When brannerite-type MgV2O6 (space group C2/m) is calculated with HSE06+D3, the cell parameter a is 9.185 Å, the b-axis lattice constant is 3.433 Å, the lattice parameter c is 6.684 Å and the β is 111.44 °. In the lab, it shows a = 9.28, b = 3.501, c = 6.731 Å (powder, X-ray diffraction, on the paper's own axes).
When EuB6 (space group Pm-3m) is calculated with DFT (PBEsol), the cell parameter a is 4.125 Å. Experimentally, EuB6 (Pm-3m) has a = 4.186 Å (CaB6 type, 300 K).
When B2 MgLa is calculated with LAK, the cell parameter a is 4.040 Å. Measurements on it find a = 3.98 Å (B2).
We ran r2SCANh on m-VLaO4 and found that its cell parameter a is 6.712 Å, its b-axis lattice constant is 7.276 Å, its lattice parameter c is 8.387 Å and its β is 125.73 °. Experimentally, it has b = 7.276, c = 6.724 Å (monoclinic monazite, 300 K, P21/n setting, powder XRD, on the paper's own axes).